- rock-salt HfN (Fm-3m), neutral Hf vacancy, 32-atom cell: r2SCAN density of states within about 0.4 eV of the Fermi energy 0.276 states/eV per atom
- Li$_{3}$Al$_{2}$ (R$\bar{3}$m), substitutional Sn on the Al site (Sn$_{Al}$), +1% (0001) biaxial strain ({111} of the parent cubic lattice), 1 out of 14 replaced: PBEsol density of states within about 0.4 eV of the Fermi energy 0.181 states/eV per atom
- B2 CoFe (Pm$\bar{3}$m): PBE (remark: doubtful) density of states within about 0.4 eV of the Fermi energy 0.705 states/eV per atom, DOS spin polarization near E$_{F}$ -57.53 %
- NbTe4W (P-6m2): PBE (remark: doubtful: the average over energy may be far from the value at the Fermi level itself, and can even change the other way) density of states within about 0.4 eV of the Fermi energy 0.463 states/eV per atom
- MnRhP$_{4}$ (P2/m), neutral P-on-Mn antisite (P$_{Mn}$), calculated in a cell of 24 atoms: r2SCAN density of states within about 0.4 eV of the Fermi energy 0.218 states/eV per atom
- VTaS$_{4}$ (Cmmm): PBEsol density of states within about 0.4 eV of the Fermi energy 0.634 states/eV per atom, DOS spin polarization near E$_{F}$ 14.25 %, largest atomic spin magnetic moment 0.400 Bohr magnetons
- Ba$_{2}$NbTiO$_{6}$ (P4/mmm), neutral O monovacancy (V$_{O}$) (next to 1 Nb and 1 Ti), calculated in a cell of 30 atoms: PBEsol density of states within about 0.4 eV of the Fermi energy 0.308 states/eV per atom
- CuInSnO$_{4}$ (Imma), neutral In-on-Cu antisite (In$_{Cu}$), calculated in a cell of 28 atoms: PBEsol density of states within about 0.4 eV of the Fermi energy 0.189 states/eV per atom, DOS spin polarization near E$_{F}$ -18.02 %, total spin moment per cell 0.754 Bohr magnetons, largest atomic spin magnetic moment 0.336 Bohr magnetons
- manganese aluminum boride MAB phase (Cmmm): vdW-DF-cx density of states within about 0.4 eV of the Fermi energy 0.584 states/eV per atom, DOS spin polarization near E$_{F}$ 15.61 %, largest atomic spin magnetic moment 0.349 Bohr magnetons; vs experiment: ordered moment 0.71 μB (for Mn, at 1.6 K, by neutron diffraction)
- ZnSiBi$_{2}$ (I$\bar{4}$2d): r2SCAN density of states within about 0.4 eV of the Fermi energy 0.058 states/eV per atom
- ScTe (P63/mmc), Y substituting for Sc, 25% Y: r2SCAN density of states within about 0.4 eV of the Fermi energy 0.581 states/eV per atom
- iron aluminate (Fd$\bar{3}$m), neutral Li in an interstitial position (Li$_{i}$), calculated in a cell of 28 atoms: r2SCAN (remark: doubtful) density of states within about 0.4 eV of the Fermi energy 0.183 states/eV per atom, DOS spin polarization near E$_{F}$ -4.31 %
- Ta2Si3C5 (P3m1), B substituting for C (site 5 of 5), 5% B: LAK density of states within about 0.4 eV of the Fermi energy 0.144 states/eV per atom
- Ge6Si5C (P3m1): PBE density of states within about 0.4 eV of the Fermi energy 0.076 states/eV per atom
- NaHgH$_{3}$ (Pm$\bar{3}$m): LDA density of states within about 0.4 eV of the Fermi energy 0.110 states/eV per atom
- Sn$_{3}$Si$_{5}$ (P1), substitutional As on the Si site (As$_{Si}$) (site 4 of 5), 1 out of 20: LDA density of states within about 0.4 eV of the Fermi energy 0.216 states/eV per atom
- TaSn$_{3}$Se$_{8}$ (P2/m), neutral interstitial Sn (Sn$_{i}$), calculated in a cell of 24 atoms: PBE+D3(BJ) density of states within about 0.4 eV of the Fermi energy 0.310 states/eV per atom
- In$_{3}$GaN$_{3}$As (Cm): PBEsol density of states within about 0.4 eV of the Fermi energy 0.113 states/eV per atom, mixing enthalpy with respect to Cm In$_{4}$N$_{3}$As and Cm Ga$_{4}$N$_{3}$As 28.66 meV per atom
- CoRu2Ni2Si10 (Imm2): PBE density of states within about 0.4 eV of the Fermi energy 0.372 states/eV per atom, mixing enthalpy with respect to Immm Co$_{3}$Ni$_{2}$Si$_{10}$ and Immm Ru$_{3}$Ni$_{2}$Si$_{10}$ 3.376 meV per atom
- SnMoSe4 (P-6m2): PBE density of states within about 0.4 eV of the Fermi energy 0.307 states/eV per atom
- fluorite-type cobalt disilicide (Fm$\bar{3}$m), substitutional Ge on the Si site (Ge$_{Si}$), 25% Ge doping: r2SCAN density of states within about 0.4 eV of the Fermi energy 0.349 states/eV per atom
- MgLi (R$\bar{3}$m): PBEsol density of states within about 0.4 eV of the Fermi energy 0.416 states/eV per atom
- AgAl$_{5}$ (C2/m), substitutional Sn on the Al site (Sn$_{Al}$) (next to 2 Ag and 10 Al), 1 out of 30: SCAN density of states within about 0.4 eV of the Fermi energy 0.353 states/eV per atom
- TiCoNiSi$_{6}$ (P3m1): r2SCAN density of states within about 0.4 eV of the Fermi energy 0.244 states/eV per atom